Simulation summary

PBEsol+DMFT predicts that a Sr atom occupying a Ba lattice site (Sr_Ba) in Ba2CoSi2O7 (space group P-421m, no. 113) (25% Sr doping) has a largest persistent d-electron local moment in the paramagnet of 2.882 μ_B and a max. instantaneous d moment of 2.903 μ_B.
PBEsol gives the neutral Ag self-interstitial (Ag_i) in CsAg3Br6 (space group P1, no. 1) (30-atom simulation cell) a calculated widest gap in the density of states around EF of 1.472 eV and a calculated gap between the highest occupied and lowest unoccupied levels of 0.000 eV.
HSE06 gives a P atom occupying a C lattice site (P_C) (next to 3 Mo and 1 Si) in MoSi2C3 (space group P63mc, no. 186) (site fraction 1/24) (remark: doubtful: it includes the strain energy of another functional's geometry) a substitutional energy of -0.63 eV.
LDA predicts that a neutral vacancy on the Rh sublattice (V_Rh) (13-fold site) in Rh3Al (space group P4/mbm, no. 127) (Al-rich limit, 32-atom supercell) (remark: doubtful: it includes the strain energy of another functional's geometry) has an energy of formation of 1.72 eV.
rev-vdW-DF2 gives the (110) face of BaSiF6 (space group Fm-3m, no. 225) (15.1-Å-thick slab) an electron affinity of 2.79 eV.
PBEsol predicts that Sr2SnS3 (space group C2/c) has a median energy of optical transitions of 4.241 eV.
PET-OMat-S (machine-learned potential) predicts that Ag2ZnIn (space group I4/mmm) has a frequency of the lowest Γ-point optical mode (negative values denote imaginary frequencies) of 66.62 cm-1.
r2SCAN gives a neutral vacancy on the Al sublattice (V_Al) in Cr6AlP (space group Pm-3, no. 200) (32-atom simulation cell) a density of states N(E) averaged over approximately EF ± 0.4 eV of 0.658 states/eV per atom.
LDA predicts that the (010) surface of Y6Au5Sn (space group Cmmm) (22.8 Å film) has a density of states N(E) averaged over approximately EF ± 0.2 eV of 0.691 states/eV per atom.
r2SCAN+SOC predicts that the (100) face of LaPt2Zn2 (space group I4/mmm, no. 139) (4.0-Å-thick slab) has a calculated band gap of 0.00 eV.
r2SCAN gives TaMo (space group I4/mmm, no. 139) a density of states N(E) averaged over approximately EF ± 0.2 eV of 0.588 states/eV per atom.
LDA gives the (110) surface of BeZnS2 (space group I-42d) (3.6 Å film) (remark: doubtful: it includes the strain energy of another functional's geometry) a surface formation energy of 0.74 J m-2.
PBEsol predicts that Ba2FeCu3Ga10 (space group Cm) has a density of 6.970 g/cm3, a nearest-neighbor distance averaged over all atoms of 2.511 Å, an a-axis lattice constant of 10.84 Å, a unit-cell edge length b of 7.035 Å, a length of lattice vector c of 8.216 Å and an angle between the a and c axes of the conventional cell of 112.1 °.
PBEsol gives the (100) face of Pt6Ni5Al (space group C2/m, no. 12) (12.9-Å-thick slab) a nearest-neighbor distance averaged over all atoms of 2.576 Å, a separation of the film's two opposite outermost atomic planes of 10.71 Å and a shortest nearest-neighbor distance of 2.552 Å.
HSE06 predicts that a Sc atom occupying a Ca lattice site (Sc_Ca) in CaV2O5 (space group P21/m, no. 11) (site fraction 1/4) has a calculated widest gap in the density of states around EF of 2.184 eV and a calculated gap between the highest occupied and lowest unoccupied levels of 0.000 eV.
BEEF-vdW predicts that a Sb atom occupying a Mo lattice site (Sb_Mo) in W2TiMoS8 (space group P3m1, no. 156) (site fraction 1/4) has a density of states N(E) averaged over approximately EF ± 0.4 eV of 0.222 states/eV per atom.
HISS gives a Lu atom occupying a Ba lattice site (Lu_Ba) in scheelite-type BaWO4 (site fraction 1/4) (remark: doubtful) a M_tot per cell of 1 μ_B.
In experiments on SiO2 (amorphous), the ionisation energy is 9.4 eV. WC gives the (101) face of alpha-cristobalite SiO2 (space group P41212, no. 92) (4.1-Å-thick slab) an IP of 8.22 eV.
Experiment gives Cs2Pd3S4 (C2/m) a volume of 25.94 Å³/atom (diffraction). PET-OMat-S (machine-learned potential) gives Cs2Pd3S4 (space group Fmmm, no. 69) an average volume per atom of 28.0 A^3/atom.
HISS predicts that a Nb atom occupying a vanadium lattice site (Nb_V) in ZrV4Mo (space group F-43m, no. 216) (site fraction 1/16) has a density of states N(E) averaged over approximately EF ± 0.4 eV of 0.765 states/eV per atom.
r2SCAN gives a neutral Lu vacancy (site 2 of 3) in LaY2Lu3O9 (space group Cm) (30-atom cell, from the pure elements) an energy of formation of 13.37 eV.
r2SCAN+D3(BJ)-ATM gives the (11-20) face of CaIn2Ge2 (space group P-3m1, no. 164) (8.9-Å-thick slab) a calculated band gap of 0.00 eV.
HISS+SOC gives the (100) face of MgY2Cu2 (space group P4/mbm, no. 127) (11.4-Å-thick slab) (remark: doubtful: it includes the strain energy of another functional's geometry) a surface formation energy of 1.27 J m-2.
LDA gives CaYCuTe3 (space group P21/m) a directionally averaged hole effective mass (harmonic mean) of 0.414 m0.
PBEsol gives Co6Pd (space group P-3m1) an a-axis lattice constant of 2.523 Å and a length of lattice vector c of 28.23 Å.
HSE06 gives a neutral Ag vacancy (11-fold site) in Ni4Ag3In3 (space group P-3m1) (30-atom cell, from the pure elements) (remark: doubtful: it includes the strain energy of another functional's geometry) an energy of formation of 1.10 eV.
HSE06 gives SrV2P4O14 (space group P-1, no. 2) a calculated gap between the highest occupied and lowest unoccupied levels of 3.146 eV and a largest on-site spin moment of 1.648 μ_B.
r2SCAN gives AgSn4Sb5 (space group I4/mmm, no. 139) an average volume per atom of 27.8 A^3/atom.
r2SCAN gives the (11-20) face of ZnInAsTe (space group R3m, no. 160) (6.4-Å-thick slab) an IP of 5.28 eV.
HSE06 gives an Ag atom occupying a Cu lattice site (Ag_Cu) in Na5CuO2S (space group P4/mmm, no. 123) (site fraction 1/4) (remark: doubtful: it includes the strain energy of another functional's geometry) a substitutional energy of 0.92 eV.
HISS gives Br substituting for I (next to 1 Bi, 4 I, 4 O and 4 Y) in a sheet of YBiO2I2 (1 in 8) (remark: doubtful) an IP of 7.15 eV.
PBEsol gives a neutral Ge-on-Si antisite (site 2 of 2) in SnSi3C2Ge2 (space group Fmm2) (32-atom cell, from the pure elements) an energy of formation of 0.65 eV.